Computed values

When LaLuY2O6 (Pm) (-1% uniaxial strain along [100]) is calculated with PET-OMAD-S (machine-learned potential) (remark: doubtful: it relaxed to a cell whose proportions differ from the given one's by over 8%), the V/N is 14.0 Å^3/atom. We ran HSE06 on tetragonal NaAgAl₂S₄ (I-4) (+2% biaxial strain in the (001) plane) and found that its theoretical energy gap is 3.47 eV. We ran vdW-DF2 on cubic PtSi₂ (Fm-3m) and found that its V/N is 18.0 Å^3/atom. We ran r²SCAN on rhombohedral Mo₂Si₃C₅ (R3m) and found that its V/N is 11.3 Å^3/atom. When trigonal ordered BeHg₀.₅Zn₀.₅Te₂ (P3m1) is calculated with PBEsol+U, the directionally averaged hole effective mass (harmonic mean) is 0.244 m₀, the Voigt–Reuss–Hill shear modulus is 24.19 GPa, the Young's modulus (Voigt–Reuss–Hill average) is 62.61 GPa, the C11 is 80.39 GPa and the C12 is 32.67 GPa. We ran r²SCAN on orthorhombic ordered KVBr₂.₅Cl₀.₅ (Amm2) (remark: not the ground state; doubtful) and found that its directionally averaged hole effective mass (harmonic mean) is 2.852 m₀. When monoclinic ordered Mg₀.₇₅Zn₀.₂₅Se₀.₂₅Te₀.₇₅ (Cm) (+1.5% biaxial strain in the (100) plane) is calculated with r²SCAN, the V/N is 31.2 Å^3/atom. In the lab, MgO (Fm-3m) shows a highest zone-centre phonon of 401 cm⁻¹ (rocksalt, powder, IR absorption). When MgO (Fm-3m) is calculated with r²SCAN (remark: without LO-TO splitting), the highest optical phonon frequency at Γ is 407 1/cm.